DFT results

Formula & Space group & System & Functional & Remark & Result & experiment \\
\hline
In2Al2PSb3 & P-4m2 & - & LDA & - & hole effective mass (harmonic mean over directions) 0.113 m_0 & - \\
CuNiLaSi2 & I-4m2 & - & TM & - & formation energy -0.7 eV atom⁻¹ & - \\
Al3In3As2N3Sb & Cm & - & r²SCAN & - & formation energy -0.3 eV atom⁻¹ & - \\
ordered In0.2Ga0.8Sb & R3m & - & optB86b-vdW & - & theoretical E_gap 0.0 eV & - \\
ZnCd2Se2Te & I-4m2 & - & r²SCAN & - & volume 29 Å³ per atom & - \\
InGaAsBi & P-4m2 & - & r²SCAN & - & volume 30 Å³ per atom & - \\
AgBS2 & I-42d & - & HSE06 & - & volume 16 Å³ per atom & - \\
Sn2GeSi9 & P3m1 & -1.2% uniaxial strain along [0001] & LAK & - & volume 23 Å³ per atom & - \\
CdSn5S6 & C2/m & - & GGA-PBEsol & - & formation energy -0.5 eV atom⁻¹ & - \\
La2Sc3P4As & Imm2 & +1.6% biaxial strain in the (010) plane & r²SCAN & - & a-axis length 4.063 Å; b lattice parameter 5.699 Å; c lattice constant 20.32 Å; calculated density 4.317 g/cc; average distance from each atom to its closest neighbor 2.802 Å; shortest As–neighbor distance in the first coordination shell 2.752 Å & - \\
PbBaTe2 & R3m & - & GGA-PBEsol & - & lowest optical-branch frequency at the BZ center (negative for an imaginary mode) 48.49 cm⁻¹; isotropic average of the lattice thermal conductivity tensor at room temperature 1.232 W/m-K; κ_ph(300 K) perpendicular to the c axis 1.152 W/m-K; c-axis lattice thermal conductivity at room temperature 1.394 W/m-K; isotropic average of the lattice thermal conductivity tensor at room temperature in the absence of isotopic disorder 1.236 W/m-K & - \\
Hf3GeO8 & Pmmm & - & GGA-PBEsol & without LO-TO splitting & highest-frequency Γ mode without LO–TO splitting 841 cm⁻¹ & - \\
TaVZr2 & R-3m & - & optB86b-vdW & not the ground state; doubtful: it includes the strain energy of another functional's geometry & formation energy 0.2 eV atom⁻¹ & - \\
AlSc2N3 & Immm & at 10 GPa & GGA-PBEsol & - & volume 10 Å³ per atom & - \\
BiAuO2 & P2_1/m & - & OFR2 & - & volume 17 Å³ per atom & - \\
BeCdSe2 & P-4m2 & - & r2SCAN+D4 & - & theoretical smallest valence-to-conduction band gap at the same k-point 2.074 eV & - \\
YInSc6N8 & R3m & - & GGA-PBEsol & - & bulk modulus 202 GPa & - \\
ZnTe & P4_2/mnm & - & GGA-PBEsol & - & theoretical smallest valence-to-conduction band gap at the same k-point 1.350 eV & ZnTe (F-43m): band gap 2.26 eV \\
Sn2Ge2SSe3 & Pm & - & r2SCAN+rVV10 & - & average distance from Se to its 3 nearest neighbors 2.632 Å & - \\
ordered Mg0.4Zn0.6O & I-4m2 & at 1.5 GPa & HSE06 & - & theoretical E_gap 3.2 eV & Mg0.4Zn0.6O (alloy, wurtzite, P63mc): optical gap 4.35 eV (film, 298 K, direct-gap plot, excitonic edge, barrier layer, optical transmittance) \\
Mg3Ir2Fe & P4/mmm & - & r²SCAN & not the ground state & formation energy -0.1 eV atom⁻¹ & - \\
Li2RaGeSe4 & I-42m & - & HSE06 & without LO-TO splitting & highest-frequency Γ mode without LO–TO splitting 294 cm⁻¹ & - \\
scheelite VGdO4 & - & - & r²SCAN & - & lowest optical-branch frequency at the BZ center (negative for an imaginary mode) 113.7 cm⁻¹ & - \\
ScRhNi2 & P4/mmm & on the lattice of ScRhPt2 & PBEsol+SOC & - & theoretical E_gap 0.0 eV & - \\